Simulation summary

- C [Fd-3m]: WC B0 432 GPa [observed: bulk modulus 444 GPa (diamond, 298 K, isothermal, Reuss, from equation of state)]
- CrCoAs [P4/nmm]: PET-OMat-S (machine-learned potential) arithmetic mean of the Voigt and Reuss shear moduli 63.25 GPa, Hill-averaged Young's modulus 144.2 GPa, elastic tensor component C11 120.4 GPa, elastic tensor component C12 10.41 GPa, elastic tensor component C13 32.80 GPa, elastic tensor component C33 256.8 GPa
- Cs2SnI6 [Fm-3m], +2% uniaxial strain along [001]: DFT-PBE atomic volume 48.8 A^3/atom [observed: unstrained Cs2SnI6 (Fm-3m): volume 43.67 Å³/atom (293 K, diffraction)]
- InGaTe2, sheet: PET-MAD-S 1.6+D3(BJ) (machine-learned potential) (remark: without LO-TO splitting) maximum zone-center phonon frequency (no LO-TO splitting) 250 cm⁻¹
- BaSnO2 [P4mm]: DFT-PBEsol calculated band-gap energy 0.77 eV
- In6NBr3 [Fm-3m]: DFT-PBEsol atomic volume 31.3 A^3/atom
- ZrPtS4 [C2/m], [001] axis strained uniaxially by +1.6%: rVV10 atomic volume 21.6 A^3/atom
- monoclinic Ga2S3: PET-MAD-S 1.6 (machine-learned potential) atomic volume 21.9 A^3/atom [observed: volume 21.34 Å³/atom (294 K, diffraction)]